monoclinic GeRuO₄ (P2₁/m) was studied in r2SCAN meta-GGA, where its max. atomic moment equals 0.98 μ_B and its magnetisation μ0M equals 0.00 T. BiInO3 (Pnma) (no spin) was studied in r2SCAN meta-GGA, where its volumetric mass density equals 8.51 g cm⁻³ and its cohesive energy equals 4.17 eV/atom. Within r2SCAN+U, monoclinic CrP₂O₇ (P2₁) is found to have a computed Eg (direct) of 0.30 eV. hexagonal SrF₂ (P6̄2m) was studied in r2SCAN meta-GGA, where its volume per atom equals 14.5 Å³/atom. In the lab, SrF2 (Fm-3m) shows a volume of 16.26 Å³/atom (diffraction). Within r2SCAN meta-GGA, YAuZn4 (P-6m2) is found to have a bulk modulus B0 of 102 GPa. monoclinic Ag₂CuO₄Se (Pc) was studied in r2SCAN+rVV10, where its net spin moment equals 0.00 μB/atom. orthorhombic Co₃Si₅ (Cmcm) was studied in r2SCAN meta-GGA, where its ΔHf equals -0.40 eV/atom. monoclinic YScO₄ (P2₁/c) was studied in r2SCAN meta-GGA, where its net spin moment equals 0.00 μB/atom. Within r2SCAN meta-GGA, V6InGa (P4/mmm) is found to have a ΔHf of -0.14 eV/atom. Within r2SCAN+DMFT at 600 K with a fixed double counting, paramagnetic, hexagonal Ga₂Co₃La (P6/mmm) (double counting: fixed, bands: r2scan, kelvin: 600) is found to have a DMFT gap in the paramagnetic phase of 0.0 eV, a maximum single-axis long-lived local moment of the paramagnetic phase from DMFT of 0.31 μ_B and a maximum DMFT instantaneous local moment √⟨m_z²⟩ of 1.45 μ_B. Within r2SCAN meta-GGA, cubic PtSrH₃ (Pm3̄m) is found to have a net spin moment of 0.00 μB/atom. Within r2SCAN+U, BaNi4O8 (R-3m) is found to have a computed bandgap of 0.47 eV. trigonal Ti₃CrSe₆S₂ (P3̄m1) was studied in r2SCAN+rVV10 (remark: the magnetic order is undecided), where its max. atomic moment equals 2.61 μ_B, its magnetisation μ0M equals 0.10 T, its abs((N_↑ − N_↓)/(N_↑ + N_↓)) at EF equals 42 % and its lowest energy among non-FM spin configurations, referenced to FM equals 0.0 meV per magnetic atom. Within r2SCAN meta-GGA, monoclinic Ti₂Y₂Si₃ (P2₁/c) is found to have a ΔHf of -0.81 eV/atom. Within r2SCAN meta-GGA, tetragonal Al₈Fe₂Mg₃Cu₄Te₂₀ (I4̄2m) is found to have a volume per atom of 30.1 Å³/atom. monoclinic HfCaGe₂ (P2₁/m) was studied in r2SCAN meta-GGA, where its ΔHf equals -0.56 eV/atom. tetragonal MoGd₂O₅ (I4/m) was studied in r2SCAN meta-GGA, where its ΔHf equals -3.07 eV/atom. Within evGW0, Hf2N2S (Immm) is found to have a computed bandgap of 3.46 eV. Within r2SCAN+U, orthorhombic VFe₂O₄ (Imma) is found to have a ΔHf of -1.87 eV/atom. monoclinic Co₃ZrGe₃ (C2/m) was studied in r2SCAN meta-GGA, where its volumetric mass density equals 7.55 g cm⁻³, its E_compound − E_competing phases equals 321 meV per atom, its cohesive energy equals 4.54 eV/atom and its total density of states (TDOS) at EF equals 0.52 per eV per atom. Within r2SCAN+rVV10, ZnGaPS (Pbcn) is found to have a ΔHf of -0.63 eV/atom. Within r2SCAN meta-GGA, MgSc2O4 (Pbam) is found to have a volumetric mass density of 4.02 g cm⁻³, an E_compound − E_competing phases of 129 meV per atom and a cohesive energy of 6.49 eV/atom. Hg2Zn3O5 (Pc) was studied in r2SCAN+rVV10, where its volumetric mass density equals 8.54 g cm⁻³, its E_compound − E_competing phases equals 20 meV per atom and its cohesive energy equals 3.24 eV/atom. B5O3N3 (Cc) was studied in AFQMC on cohesion (with the RPA's size correction), where its atomisation energy per atom calculated with AFQMC equals 6.68 eV/atom and its proportion of the cohesion energy arising from correlation effects equals 26 %. Within r2SCAN meta-GGA, the (100) surface of W2CoB2 (P4/mbm) (no spin) is found to have a WF of 4.71 eV. monoclinic Pb₈O₇S (Pm) was studied in HSE06 hybrid DFT, where its computed bandgap equals 1.70 eV. The (105) surface of LaFe2Ge2 (I4/mmm) was studied in r2SCAN meta-GGA, where its E_surf equals 1.25 J/m². La2PtGe2 (Cmcm) was studied in r2SCAN meta-GGA, where its volume per atom equals 24.9 Å³/atom. TiTaCr (Imma) was studied in the RPA on formation and cohesion (on r2SCAN's orbitals) (remark: from hcp Ti), where its formation energy from exact exchange plus RPA correlation (EXX+RPA) equals 0.04 eV/atom. Within r2SCAN meta-GGA, orthorhombic RuAu₂O₅ (Imma) is found to have a max. atomic moment of 0.57 μ_B, a magnetisation μ0M of 0.00 T and a lowest energy among non-FM spin configurations, referenced to FM of -59 meV per magnetic atom. Within r2SCAN+rVV10, LiFeSe2 (P3m1) is found to have a volume per atom of 22.8 Å³/atom. Within r2SCAN+U, triclinic Mo₃O₅ (P1̄) is found to have a max. atomic moment of 1.59 μ_B and a magnetisation μ0M of 0.00 T.